compound  space group  system  theory  remark  result  lab value
SnPbW2S8  P1  -  optB88-vdW  doubtful: it includes the strain energy of another functional's geometry  E_f -0.44 eV per atom  -
BaLaAu2Sn2  P-3m1  +1% [0001] uniaxial strain  LDA  -  density of states N(E) averaged over approximately EF ± 0.2 eV 0.648 states/eV per atom  -
AgSn2  Fm-3m  with the lattice vectors of CuSn2  OFR2  doubtful  density of states N(E) averaged over approximately EF ± 0.2 eV 0.427 states/eV per atom; average vF 11.39 10⁵ m/s  -
SrSb2HfO6  R3  -  mBEEF  doubtful  average volume per atom 18.6 Å^3/atom  -
LuScN2  P3m1  -  optB88-vdW  doubtful: it includes the strain energy of another functional's geometry  E_f -2.10 eV per atom  -
InSnCu4  F-43m  with the lattice vectors of InNbCu4  GGA-PBEsol  -  wavenumber of the lowest-lying optical phonon at the Brillouin zone centre (negative if imaginary) 60.74 1/cm  -
Mo2W5  R-3m  with the lattice vectors of Ta2W5  r²SCAN  without LO-TO splitting  top zone-centre optical mode 225 1/cm  -
Mg2SCl2  P-3m1  -  r2SCAN+rVV10  -  average volume per atom 20.1 Å^3/atom  -
Ba2CN2Cl2  C2/m  -  LDA  -  E_f -1.99 eV per atom  -
NiCo3  Pmmm  -  MACE-MPA-0 (machine-learned potential)  -  average volume per atom 10.9 Å^3/atom  -
Ba4MnZn3Ge4  I-42m  -  PET-OMat-S (machine-learned potential)  without LO-TO splitting  top zone-centre optical mode 182 1/cm  -
BiSbS2Te  Cm  -  r2SCAN+D3(BJ)  doubtful  average electronic part of the relative permittivity 17.35; mean long-wavelength refractive index 4.165  -
Zn2Cd4SeTe5  P3m1  -  GGA-PBEsol  -  wavenumber of the lowest-lying optical phonon at the Brillouin zone centre (negative if imaginary) 20.23 1/cm  -
HfPtSi  F-43m  -1% [001] uniaxial strain  HSE06  -  calculated band gap 1.77 eV  -
potassium aurate (KAuO2)  C2/m  -  HSE06  -  average volume per atom 17.0 Å^3/atom  KAuO2 (Pmmm): volume = 15.75 Å³/atom (diffraction)
Mn3Co  P63/mmc  -  r²SCAN  doubtful: a missing or small moment may come from starting with too little spin, or none; without LO-TO splitting  top zone-centre optical mode 313 1/cm  -
Sn4ZrS9Te  P3m1  -  BEEF-vdW  -  E_f -0.62 eV per atom  -
Ti2HgCl4  C2/m  at 0.5 GPa  LDA  without LO-TO splitting  top zone-centre optical mode 425 1/cm  -
Zr2AlN  R-3m  on the lattice of Ti2AlN  HSE06  -  calculated band gap 0.00 eV  -
MnFe2Si  Fm-3m  -0.8% (110) biaxial strain  PBEsol+SOC  -  net spin moment 0.75 μ_B/atom  unstrained MnFe2Si (Fm-3m): saturation moment per atom = 0.55 μB (polycrystal, 3 K, vibrating sample magnetometry)
Mn2OsSi  Pmmm  -1.2% (100) biaxial strain  MACE-MPA-0 (machine-learned potential)  -  average volume per atom 12.0 Å^3/atom  -
Co2Ni3Ru3  Immm  -  HSE06  -  calculated band gap 0.00 eV  -
NaLiTe  P42/mmc  -  RS-DDH  -  calculated band gap 3.71 eV  -
PdPtAgGa  I4/mmm  -  SevenNet-0 (machine-learned potential)  -  average volume per atom 15.7 Å^3/atom  -
Nb6Cu3Ag  Amm2  -1.5% (010) biaxial strain  BLYP  -  density of states N(E) averaged over approximately EF ± 0.2 eV 0.598 states/eV per atom  -
Ca2O2Cl3  C2/m  -2% [100] uniaxial strain  HSE06  -  wavenumber of the lowest-lying optical phonon at the Brillouin zone centre (negative if imaginary) 85.98 1/cm  -
Sc4ZrO4  I4/m  with the lattice vectors of Sc4ZrN4  r²SCAN  -  average nearest-neighbour interatomic distance 2.240 Å; average distance from the O site to its 6 nearest neighbors 2.264 Å  -
Sr2Li2CoO2S2  I4/mmm  -  MACE-MPA-0 (machine-learned potential)  doubtful: it relaxed to a cell whose proportions differ from the given one's by over 8%  VRH shear modulus G 43.58 GPa; Young's modulus (Voigt–Reuss–Hill average) 108.0 GPa; elastic stiffness coefficient c11 138.4 GPa; elastic stiffness coefficient c12 49.29 GPa; elastic stiffness coefficient c13 37.16 GPa; elastic stiffness coefficient c33 104.0 GPa  -
quaternary Heusler MnCoNiSn  F-43m  -  PET-OMat-S (machine-learned potential)  -  wavenumber of the lowest-lying optical phonon at the Brillouin zone centre (negative if imaginary) 166.3 1/cm  -
SrCaAu2P2  P-3m1  -  GGA-PBEsol  -  elastic stiffness coefficient c44 33.35 GPa; νH 0.263; polycrystalline longitudinal elastic wave velocity vl 4.188 km/s; polycrystalline transverse sound velocity 2.374 km/s; elastic Debye temperature θD 283.4 K  -
SnCuGe  F-43m  -  MS0  -  average volume per atom 19.1 Å^3/atom  -
LiNbO3-type zinc metastannate  R3c  +3% (11-20) biaxial strain  GGA-PBEsol  -  strain energy per atom 16.80 meV atom⁻¹; direction-averaged in-plane stress σip (positive for tension) 7.634 GPa  -